{"compound": "Ca3Ag2Zn2P4", "space_group": "P-3m1, trigonal", "method": "r2SCAN", "mean atomic volume [Å³ per atom]": 20.2}
{"compound": "Ba2Sc2O5", "space_group": "Ima2, orthorhombic", "method": "r2SCANh", "theoretical lowest direct bandgap [eV]": 3.99, "theoretical density [g/cm³]": 5.05, "energy relative to competing phases [meV/atom]": 34}
{"compound": "Ti4GaN2", "space_group": "Cmcm", "method": "r2SCAN", "mean atomic volume [Å³ per atom]": 12.3}
{"compound": "Fe4Ni3", "space_group": "P-1, triclinic", "method": "PBEsol+DMFT at 600 K with a fixed double counting", "spectral weight on magnetic ions normalised to the total at the poorer edge of the DMFT energy gap, assigned 0 if there is no gap or a broad band sets it [%]": 0.00, "DMFT average long-lived local moment per Fe atom [μ_B]": 2.03}
{"compound": "Bi2HgO5", "space_group": "Pbca, orthorhombic", "method": "AMSET (on r2SCAN's bands)", "electron mobility μn in the solar cell [cm²/(V s)]": 45.4, "μp in the cell [cm²/(V s)]": 1.5}
{"compound": "tetragonal BaO2", "space_group": "I4/mmm", "method": "r2SCAN", "shear modulus G [GPa]": 40, "elastic modulus [GPa]": 102}
{"compound": "Zn3MnFe8O16", "space_group": "P-4m2, tetragonal", "method": "r2SCAN+U", "formation energy per atom [eV per atom]": -1.74}
{"compound": "VAs2", "space_group": "C2/m, monoclinic", "method": "r2SCAN", "mean atomic volume [Å³ per atom]": 16.0}
{"compound": "MgTe", "space_group": "F-43m", "method": "r2SCAN", "mean atomic volume [Å³ per atom]": 33.8, "lab value": "MgTe (P63mc): volume 33.00 Å³/atom (diffraction)"}
{"compound": "LiNiPO4", "space_group": "Pnma", "method": "r2SCAN+U", "net spin moment [μB per atom]": 0.00}
{"compound": "Ca4ZnO5", "space_group": "C2/m, monoclinic", "method": "r2SCAN", "shear modulus G [GPa]": 63, "elastic modulus [GPa]": 162}
{"compound": "MnFeNb4O12", "space_group": "P21212, orthorhombic", "method": "r2SCAN+U", "theoretical density [g/cm³]": 5.32, "energy relative to competing phases [meV/atom]": 1}
{"compound": "NiAs-type PtBi", "system": "(10-10) facet", "method": "r2SCAN", "surface energy per unit area [J m-2]": 0.64}
{"compound": "Pa3Ge", "space_group": "Pm-3m, cubic", "method": "r2SCAN", "theoretical density [g/cm³]": 14.19, "energy relative to competing phases [meV/atom]": 21, "cohesive energy (E_coh) [eV per atom]": 6.07, "total density of states (TDOS) at EF [per eV per atom]": 1.87}
{"compound": "Fe2CoB2", "space_group": "P4/mbm, tetragonal", "system": "(301) facet", "method": "r2SCAN", "electron work function [eV]": 4.89}
{"compound": "Cu2InSe2S", "space_group": "Cmc21", "system": "(110) surface", "method": "r2SCAN", "surface energy per unit area [J m-2]": 0.44}
{"compound": "vivianite-type Ni3(PO4)2·8H2O", "method": "r2SCAN+U+rVV10", "maximum on-site magnetic moment [μ_B]": 1.73, "magnetization [T]": 0.00, "energy by which FM order is favored over the best competing order [meV per magnetic atom]": -2}
{"compound": "AsSe2", "space_group": "C2, monoclinic", "method": "r2SCAN+rVV10", "net spin moment [μB per atom]": 0.00}
{"compound": "SrAg2Ge2", "space_group": "I4/mmm, tetragonal", "system": "(101) facet", "method": "r2SCAN", "electron work function [eV]": 2.61}
{"compound": "Mn3Ni", "space_group": "P63/mmc, hexagonal", "method": "r2SCAN", "mean atomic volume [Å³ per atom]": 13.0}
{"compound": "Sc3S2", "space_group": "R-3m, rhombohedral", "system": "treated as non-magnetic", "method": "r2SCAN", "theoretical density [g/cm³]": 3.37, "cohesive energy (E_coh) [eV per atom]": 5.28, "total density of states (TDOS) at EF [per eV per atom]": 0.836}
{"compound": "CaPt2B", "space_group": "P6222", "method": "r2SCAN", "mean atomic volume [Å³ per atom]": 16.2}
{"compound": "FeCoSi", "space_group": "Pnma, orthorhombic", "method": "r2SCAN", "net spin moment [μB per atom]": 1.14}
{"compound": "LuWO4", "space_group": "P-1, triclinic", "method": "r2SCAN+U", "mean atomic volume [Å³ per atom]": 12.4}